Calculated properties

[DFT (r2SCAN)] Y3IrSn3 in C2/m, #12: Sn 5p orbital occupancy per atom = 2.9, centroid of the occupied Sn 5p PDOS (E_F = 0) = -2.73 eV
[DFT (r2SCAN)] Zr8N7 in C2/m, #12: elastic tensor component C46 = 23.7 GPa
[DFT (r2SCAN)] Ba8NiIn2 in C2/m, #12: In-site V_zz = 12.2 ×10²¹ V/m², indium electric field gradient (EFG) asymmetry parameter = 0.22, magnitude of the In quadrupole coupling constant = 228 MHz, highest ν_NQR(In) = 37.9 MHz
[r2SCAN+rVV10] RbCdSb in P6_3/mmc, #194: calculated min. direct gap (incl. SOC) = 0.29 eV
[r2SCAN+U] SrFe2(PO4)2 in P2_1/c, #14: electron mass parallel to the b-axis = 23 m_e
[DFT (r2SCAN)] Li4OCl2 in I4/mmm: O 2p orbital occupancy per atom = 5.5, band center ε_2p − E_VBM of occupied O states = -0.47 eV, Cl 3p orbital occupancy per atom = 5.7, band center ε_3p − E_VBM of occupied Cl states = -2.67 eV
[DFT (r2SCAN)] La2Pt6ZnB in R-3m: mean atoms-in-molecules (AIM) charge on La = 1.69 e, mean atoms-in-molecules (AIM) charge on Pt = -0.69 e, mean atoms-in-molecules (AIM) charge on Zn = 0.41 e, mean atoms-in-molecules (AIM) charge on B = 0.35 e
[r2SCAN+rVV10] La3Bi2Se in Immm, #71: reflectance (λ = 450 nm) = 36 %, reflectance (λ = 550 nm) = 34 %, reflectance (λ = 633 nm) = 34 %, reflectance (λ = 650 nm) = 34 %
[hybrid DFT (HSE06)] LiBeAsO4 in I-4, #82: calculated E_gap = 6.62 eV
[r2SCAN+rVV10] AgAuTeSe3 in P2_1/m, #11: ΔH_f = -0.07 eV per atom
[r2SCAN+rVV10 shifted to the HSE06 gap] (C2H5N4)(NO3) in Cc, #9: n(0) = 1.65, ε_∞ = 2.73, n at 589 nm = 1.67, long-wavelength refractive-index anisotropy = 0.185, Δn(589 nm) = 0.195, Abbe value = 44
[DFT (r2SCAN)] Y2PdSn in Amm2, #38: ΔH_f = -0.86 eV per atom
[r2SCAN+U] NiMn2O4 in Fdd2, #43: cell volume per atom = 10.8 Å³ per atom [experiment: NiMn2O4 (Fd-3m): volume = 10.77 Å³/atom (diffraction)]
[DFT (r2SCAN)] La3NiSi2 in Pnma: Si 3p orbital occupancy per atom = 3.0, centroid of the occupied Si 3p PDOS (E_F = 0) = -1.87 eV
[DFT (r2SCAN)] BaCu2F6 in P2_1/m, #11: calculated E_gap = 1.46 eV
[DFT (r2SCAN)] PtZn2Al in Pmmn, #59: ratio of absorption cross-section to particle volume for a small sphere suspended in water at wavelengths of 400 to 700 nm = 15 μm²/μm³, ratio of absorption cross-section to particle volume for a small sphere suspended in water at wavelengths of 700 to 1350 nm = 5.3 μm²/μm³
[DFT (r2SCAN)] ScMgZrPd in P4mm, #99: imaginary part of the dielectric constant due to interband transitions at 0.5 eV = 39, imaginary part of the dielectric constant due to interband transitions at 0.75 eV = 54, imaginary part of the dielectric constant due to interband transitions at 1 eV = 45, imaginary part of the dielectric constant due to interband transitions at 1.25 eV = 45, imaginary part of the dielectric constant due to interband transitions at 1.5 eV = 31, imaginary part of the dielectric constant due to interband transitions at 2 eV = 17
[DFT (r2SCAN)] Li2AmF6 in P-31m, #162: N_v at 300 K = 5e+20 cm⁻³, separation of the two highest valence bands in the VBM spin channel = 0.29 eV, separation of the valence-band edges of the two spin channels = 2.15 eV
[DFT (r2SCAN)] Ti6PtZn in Pm-3, #200: Ti 3d orbital occupancy per atom = 3.0, centroid of the occupied Ti 3d PDOS (E_F = 0) = -1.29 eV, Pt 5d orbital occupancy per atom = 8.8, centroid of the occupied Pt 5d PDOS (E_F = 0) = -4.15 eV, Zn 3d orbital occupancy per atom = 9.9, centroid of the occupied Zn 3d PDOS (E_F = 0) = -7.17 eV
[DFT (r2SCAN)] Sr2Pt3GeSi4 in P-4m2: Sr-site V_zz = -2.47 ×10²¹ V/m², strontium electric field gradient (EFG) asymmetry parameter = 0.77, magnitude of the Sr quadrupole coupling constant = 18.2 MHz, highest ν_NQR(Sr) = 2.89 MHz, Ge-site V_zz = -15.2 ×10²¹ V/m², germanium electric field gradient (EFG) asymmetry parameter = 0.00
[r2SCAN+rVV10] C11H18N8O3 in Pmn21: mean atoms-in-molecules (AIM) charge on C = 0.92 e, mean atoms-in-molecules (AIM) charge on H = 0.23 e, mean atoms-in-molecules (AIM) charge on O = -1.23 e, mean atoms-in-molecules (AIM) charge on N = -1.33 e
[r2SCAN+rVV10] Ba2YScTe5 in Cmc21: ratio of bulk modulus to shear modulus = 1.93, longitudinal sound velocity v_L = 3.36 km s⁻¹, speed of sound (transverse waves) = 1.86 km s⁻¹, average sound velocity = 2.07 km s⁻¹, θ_Debye = 187 K, κ_ph,min = 0.36 W/mK
[r2SCAN + spin-orbit coupling] FrAlPo2 in C2/c, #15: spin splitting of the valence band = 0.00 meV, k-linear spin-splitting coefficient of the valence band = 0.00 eV Å, spin-splitting energy ΔE (CB) = 0.00 meV, conduction-band spin-splitting coefficient α = 0.00 eV Å
[r2SCAN+U] La2CoIrO6 in P21/c: incompressibility = 171 GPa
[r2SCAN+rVV10] TlHg2Cl4 in P1, #1: hull distance = 64 meV atom⁻¹, cohesion energy = 2.18 eV per atom, crystal density = 6.11 g/cm³, formation enthalpy with spin-orbit coupling = -0.846 eV per atom
[r2SCAN+U] CrWO4 in Pc, #7: magnetic moment per atom = 0.67 μB per atom
[r2SCAN+U] Li2CoP2O7 in C2/c: cell volume per atom = 12.5 Å³ per atom
[DFT (r2SCAN)] Ba5Mg4Zn4 in I4/m: imaginary part of the dielectric constant due to interband transitions at 0.5 eV = 77, imaginary part of the dielectric constant due to interband transitions at 0.75 eV = 51, imaginary part of the dielectric constant due to interband transitions at 1 eV = 37, imaginary part of the dielectric constant due to interband transitions at 1.25 eV = 25, imaginary part of the dielectric constant due to interband transitions at 1.5 eV = 20, imaginary part of the dielectric constant due to interband transitions at 2 eV = 12
[r2SCAN+rVV10] PdN4H12I8 in P2_1/m, #11: I 5p orbital occupancy per atom = 5.1, band center ε_5p − E_VBM of occupied I states = -1.76 eV
[r2SCAN+U] RbAg4Cu3F12 in Im-3, #204: plasma frequency = 1.19 eV, Fermi-surface rms average of v_F = 1.62 ×10⁵ m/s, electrical resistivity times electron MFP = 58.0 ×10⁻¹⁶ Ω m², transport spin polarization = -100 %
[DFT (r2SCAN)] Li2CeSbSe4 in I-4m2, #119: Fermi-level density of states g(E_F) in the presence of SOC = 0.33 per eV per atom
[hybrid DFT (HSE06)] K2AgCu2Cl6 in C2/m, #12: calculated E_gap = 0.00 eV